1. wurtzite indium(III) nitride [P63mc], +0.75% (10-10) biaxial strain: DFT (PBEsol) c-axis length 5.759 Å, ρ_calc 6.846 g/cc, average distance from each atom to its closest neighbor 2.161 Å, shortest In–neighbor distance in the first coordination shell 2.161 Å, maximum distance from In to its first-shell neighbors 2.173 Å, strain perpendicular to the (10-10) plane -0.683 % [experiment: unstrained InN (wurtzite, P63mc): a = 3.53, c = 5.7 Å (powder X-ray diffraction), density = 6810 kg/m³ (300 K)]
2. Pb2HfTiO6 [Pmm2]: DFT (PBEsol) (remark: doubtful) c-axis length 4.213 Å
3. BCIr [P63mc]: DFT (PBE) (remark: doubtful) c-axis length 12.22 Å
4. alpha-tungstic oxide [P4/ncc], +1.5% (100) biaxial strain: DFT (PBE) c-axis length 8.089 Å, ρ_calc 6.607 g/cc, average distance from each atom to its closest neighbor 1.840 Å, shortest O–neighbor distance in the first coordination shell 1.763 Å, maximum distance from O to its first-shell neighbors 1.918 Å, strain perpendicular to the (100) plane -0.465 % [experiment: unstrained WO3 (P4/ncc): a = 5.288, c = 7.863 Å (diffraction); unstrained WO3 (monoclinic, P21/c): density = 7.2 g/cm³]
5. ordered SnSe0.5Te0.5 [P4/mmm], +2.25% (100) biaxial strain: r2SCAN meta-GGA c-axis length 6.357 Å, ρ_calc 5.990 g/cc, average distance from each atom to its closest neighbor 3.113 Å, shortest Sn–neighbor distance in the first coordination shell 3.113 Å, maximum distance from Sn to its first-shell neighbors 3.178 Å, strain perpendicular to the (100) plane -1.527 %
6. Ge2HfO8Zr [I-4], [110] axis strained uniaxially by -0.5%: DFT (PBE) c-axis length 10.66 Å, ρ_calc 7.066 g/cc, average distance from each atom to its closest neighbor 1.851 Å, shortest Zr–neighbor distance in the first coordination shell 2.143 Å, maximum distance from Zr to its first-shell neighbors 2.294 Å, mean lateral strain ε_lat 0.167 %
7. AlGa3N5PSc2 [P3], +3% (11-20) biaxial strain: DFT (PBEsol) c-axis length 5.488 Å, ρ_calc 4.305 g/cc, average distance from each atom to its closest neighbor 2.006 Å, shortest P–neighbor distance in the first coordination shell 2.352 Å, maximum distance from P to its first-shell neighbors 2.775 Å, strain perpendicular to the (11-20) plane -2.355 %
8. tetragonal lanthanum oxide chloride, +1.5% (100) biaxial strain: DFT (PBE) c-axis length 7.091 Å, ρ_calc 5.206 g/cc, average distance from each atom to its closest neighbor 2.665 Å, shortest O–neighbor distance in the first coordination shell 2.378 Å, maximum distance from O to its first-shell neighbors 2.422 Å, strain perpendicular to the (100) plane -1.042 % [experiment: unstrained LaOCl (P4/nmm): a = 4.12, c = 6.882 Å (298 K, X-ray powder diffraction), density = 5.41 g/cm³]
9. NiPtRu2 [P4/mmm], [100] axis strained uniaxially by +2.4%: DFT (PBEsol) c-axis length 3.778 Å, ρ_calc 14.32 g/cc, average distance from each atom to its closest neighbor 2.640 Å, shortest Pt–neighbor distance in the first coordination shell 2.640 Å, maximum distance from Pt to its first-shell neighbors 2.678 Å, mean lateral strain ε_lat -0.750 %
10. Al2GaInP4 [R3m], +0.75% (10-10) biaxial strain: DFT (PBEsol) c-axis length 38.93 Å, ρ_calc 3.457 g/cc, average distance from each atom to its closest neighbor 2.389 Å, shortest Al–neighbor distance in the first coordination shell 2.362 Å, maximum distance from Al to its first-shell neighbors 2.401 Å, strain perpendicular to the (10-10) plane -0.515 %
11. AgBiO2 [P4mm]: PBE+D3(BJ) (remark: doubtful) c-axis length 3.656 Å
12. AuGaSTe [R3m]: PBE+D3(BJ) (remark: doubtful) c-axis length 20.09 Å, first-shell ⟨d⟩ at the Ga site 2.265 Å